ZrTiVS6 [Cm] | HSE06+D3(BJ) | magnetization M 0.11 μB/atom
YS [Fm-3m], keeping the LaS lattice | r²SCAN+SOC | density of states within about 0.2 eV of the Fermi energy 0.539 states/eV per atom
Fe2CrCSn [P4/mmm], (001) in-plane biaxial strain of +2%, no out-of-plane cell relaxation | HSE06 | magnetization M 1.44 μB/atom
rutile-type PdF2 [P4_2/mnm], starting from orthorhombic Pnnm | HSE06 (remark: doubtful: it includes the strain energy of another functional's geometry) | ΔE relative to the rutile structure 0.88 meV/atom
Mg2Ni3Si [R-3m] | r2SCAN | density of states within about 0.2 eV of the Fermi energy 0.375 states/eV per atom
HfTi2PdNi3P4 [Pm], keeping the HfTi2PdNi3As4 lattice | HSE06 | density of states within about 0.4 eV of the Fermi energy 0.189 states/eV per atom
HfTa2W8 [C2/m], -0.75% uniaxial deformation along [001] | HSE06 | mean atomic volume 16.5 A^3/atom
UPdPt4 [F-43m] | mBEEF | mean atomic volume 16.4 A^3/atom
C20H10N4O2 [P-1] | SG4 | conduction-band effective mass 2.14 mₑ
USSe [Pnma], +1% uniaxial deformation along [100] | PBEsol | density of states within about 0.4 eV of the Fermi energy 1.929 states/eV per atom | spin polarization near E_F 91.88 % | highest spin moment of any atom 1.793 μ_B | strain energy 0.703 meV/atom | σ (uniaxial, tension positive) 0.974 GPa
CsCl-type SnTe, at 8 GPa | HSEsol | mean atomic volume 24.5 A^3/atom; vs experiment: SnTe (Fm-3m) at ambient pressure: volume 31.45 Å³/atom (diffraction)
Ag4Co [Ibam] | PBEsol+DMFT | largest paramagnetic-state d-shell local moment at long times 1.417 μ_B | largest unscreened (instantaneous) d-shell local moment 1.748 μ_B | QP mass enhancement 5.233